Computed values

[DFT (r2SCAN)] FeNi2P2 (space group C2/m, #12): formation energy = -0.2 eV per atom
[DFT (PBEsol)] As3P (space group R3m, #160): formation energy = 0.0 eV per atom
[DFT (r2SCAN)] Ra2LaTaO6 (space group R-3m, #166): formation energy = -3.2 eV per atom
[DFT (r2SCAN)] NaSbP2S6 (space group P21): formation energy = -0.5 eV per atom
[r2SCAN+rVV10] Li4Mg2CS2 (space group P-3m1, #164): formation energy = -0.9 eV per atom
[r2SCAN+rVV10] α-bismuth telluride: formation energy = -0.3 eV per atom [expt.: formation enthalpy = -79.1 kJ/mol, or -0.164 eV per atom (at 298 K, by electromotive force measurements)]
[DFT (r2SCAN)] HfTiSi4 (space group Amm2): formation energy = -0.5 eV per atom
[DFT (r2SCAN)] ThIrAu (space group P4/nmm, #129): formation energy = -0.9 eV per atom